First-principles data

| crystal | symmetry | system | observed | theory | remark | CBM depth below vacuum [eV] |
|---|---|---|---|---|---|---|
| B6C3SeS2 | - | Te substituting for S in a sheet, 1 in 6 | - | PBE+D3(BJ) | doubtful | 3.7 |
| Janus SnSSe | - | nanosheet, number of layers: 2 | - | LDA | doubtful | 6.1 |
| TlGaSSe | - | nanosheet | - | SCAN | doubtful | 4.8 |
| alpha-germanium selenide | Pnma, No. 62 | nanosheet, number of layers: 2 | GeSe (Pnma): electron affinity = 4.27 eV (ionisation energy less the band gap) | HSE06@PBE | - | 3.4 |
| ordered Sc0.5In0.5N | I41/amd, No. 141 | (001)-oriented surface, 9.1 Å thick layer | - | PBEsol | - | 3.6 |
| HfSSe | P-3m1, No. 164 | nanosheet, number of layers: 4 | - | LDA | - | 5.4 |
| B2AsSb | P3m1, No. 156 | (11-20)-oriented surface, 7.1 Å thick layer | - | HSEsol | - | 4.0 |
| Ti2NCl | P-6m2, No. 187 | (11-20)-oriented surface, 4.5 Å thick layer | - | LDA | - | 4.3 |
| InSbSeTe2 | - | nanosheet | - | PBEsol | doubtful | 4.9 |
| GeSi5 | P3m1, No. 156 | (11-20)-oriented surface, film thickness: 7.8 Å, termination: H | - | PBEsol | - | 3.6 |
| zirconia | P42/nmc, No. 137 | (100)-oriented surface, 9.1 Å thick layer | ZrO2 (phase not stated): electron affinity = 2.5 eV | PBE | - | 2.2 |
| ordered MoS1.5Se0.5 | P21/m, No. 11 | nanosheet, number of layers: 2 | - | HSE06@PBE | - | 3.6 |
| GaAlNP | R3m | (11-20) surface, 5.3 Å film | - | PBE | - | 4.6 |
| boron nitride | Fmm2, No. 42 | nanosheet, number of layers: 1 | BN (cubic, F-43m): electron affinity = -0.3 eV | r²SCAN+rVV10 | - | 0.9 |
| ordered HgS0.5Se0.5 | P63mc, No. 186 | (10-10)-oriented surface, 11.3 Å thick layer | - | HSE06 | - | 5.0 |
| ordered Mg0.6Zn0.4O | Immm, No. 71 | (010)-oriented surface, 4.2 Å thick layer | - | HSE06@PBE | - | 2.5 |
| zinc silicate | Pbam, No. 55 | (010)-oriented surface, 4.7 Å thick layer | - | r2SCAN | - | 3.1 |
| SnF4 | I4/mmm | sheet, 1 layer | - | r²SCAN+rVV10 | - | 6.1 |
| AlBNP | P3m1 | (11-20) surface, 11.1 Å film | - | r2SCAN | - | 3.2 |
| β-Si3N4 | P63/m | (0001) surface, 4.4 Å film | Si3N4 (amorphous): electron affinity = 2 eV | SCAN | - | 4.6 |
| molybdenum ditelluride | - | nanosheet | - | HSE06 | - | 3.5 |
| NaCl-type lithium iodide | - | (110)-oriented surface, 8.4 Å thick layer | LiI (Fm-3m): electron affinity = 1.4 eV | LAK | - | 1.9 |
| BaTlSiH | P3m1 | (11-20) surface, 6.8 Å film | - | PBEsol | - | 3.7 |
| Bi3SbSe2Te4 | Cm, No. 8 | (010)-oriented surface, 6.4 Å thick layer | - | PBE | - | 4.1 |